Calculated properties

DFT-PBEsol run on Pd2PtZr (Cmcm, #63) finished: volume = 15.8 Å³/atom
HSE12s run on Ni2PdO4 (Cmmm) (remark: not the ground state) finished: volume = 10.6 Å³/atom
DFT-PBEsol run on V2S3 (R-3c, #167) finished: volume = 15.0 Å³/atom
EAM (force field) run on CuCo3Ti4 (Pmmm, #47) finished: volume = 14.3 Å³/atom
optPBE-vdW run on Co2Zn2Ge (P-3m1) finished: volume = 13.9 Å³/atom
hybrid DFT (HSE06) run on Ni2SrSi (R-3m, #166) finished: volume = 18.2 Å³/atom
PET-OMat-S (machine-learned potential) run on ordered Al0.5In0.375Ga0.125 (P4/mmm, #123) (remark: doubtful: it relaxed to a cell whose proportions differ from the given one's by over 8%) finished: volume = 20.9 Å³/atom
r2SCAN+D4 run on ordered Rb0.75K0.25CuO (Imm2, #44) finished: volume = 22.7 Å³/atom
AM05 run on Al3BP3Sb (P3m1, #156) finished: volume = 20.0 Å³/atom
WC run on RuCuAl2 (Fm-3m) finished: volume = 13.0 Å³/atom
hybrid DFT (HSE06) run on MgS (P42/mnm, #136) finished: volume = 23.6 Å³/atom; vs measured: MgS (Fm-3m): volume 17.61 Å³/atom (diffraction)
SCAN+rVV10 run on TiNb2B6 (R-3m) finished: volume = 9.0 Å³/atom
r2SCAN+D3(BJ)-ATM run on Ba (Im-3m, #229), +3% biaxial strain in the (001) plane finished: volume = 65.6 Å³/atom; vs measured: unstrained Ba (Im-3m): volume 62.50 Å³/atom (5 K, diffraction)
r2SCAN+D3(BJ) run on Li2NaBrI2 (I4/mmm, #139), at 1 GPa finished: volume = 25.2 Å³/atom
MACE-MPA-0+D3(BJ) (machine-learned potential) run on NbCsS2 (P-6m2, #187) finished: volume = 22.2 Å³/atom
DFT (r2SCAN) run on ordered Ga0.5Al0.5P0.5Sb0.5 (P-4m2, #115), at 6 GPa finished: volume = 22.7 Å³/atom